We ran HISS on Ag2Sc2SSe3 [No. 5] and found that its volume is 26.9 Å³ per atom. When CsTl2TaO4 [No. 8] is calculated with GGA-PBEsol, the volume is 22.8 Å³ per atom. When Mn2RuAl3 [No. 123] is calculated with HSE06 hybrid DFT (remark: doubtful), the volume is 14.5 Å³ per atom. We ran r2SCAN meta-GGA on AgAlS2 [R-3m] (+2% biaxial strain in the (0001) plane) and found that its volume is 20.3 Å³ per atom. In the lab, unstrained AgAlS2 (P3m1) shows a volume of 18.14 Å³/atom (diffraction). When CaZnSn [No. 194] is calculated with GGA-PBEsol, the volume is 23.6 Å³ per atom. As measured, CaZnSn (P63mc) has a volume of 23.86 Å³/atom (diffraction). When ordered Cd0.4Hg0.6S [No. 160] is calculated with PBEsol+D3(BJ), the volume is 24.6 Å³ per atom. We ran PET-OMat-S (machine-learned potential) on YLaAl4 [F-43m] and found that its volume is 21.5 Å³ per atom. When L12 CrPd3 is calculated with SevenNet-l3i5 (machine-learned potential) (remark: not the ground state), the volume is 15.0 Å³ per atom. When trichromium silicide [No. 223] (ε_biax = -1% in the (111) plane) is calculated with OFR2, the volume is 10.9 Å³ per atom. In the lab, unstrained Cr3Si (Pm-3n) shows a volume of 11.81 Å³/atom (diffraction). When Ba3P2O2Se6 [No. 164] (ε_biax = -1.5% in the (0001) plane) is calculated with GGA-PBEsol, the volume is 26.1 Å³ per atom. We ran LAK on ZrRu6P4 [No. 187] and found that its volume is 14.1 Å³ per atom. We ran HSE06 hybrid DFT on LaPd2Ag3 [No. 191] and found that its volume is 20.1 Å³ per atom. We ran r²SCAN+D3(BJ) on SnPtS2Se2 [No. 164] (ε_biax = +2% in the (0001) plane) and found that its volume is 22.7 Å³ per atom. When Mg2Cu3Si [No. 166] is calculated with r²SCAN+D3(BJ)-ATM, the volume is 13.8 Å³ per atom. We ran GGA-PBEsol on SrCuAlSi2 [No. 119] and found that its volume is 18.0 Å³ per atom. When BaAuIn3 [No. 107] (ε_biax = +1% in the (110) plane) is calculated with r2SCAN meta-GGA, the volume is 28.2 Å³ per atom.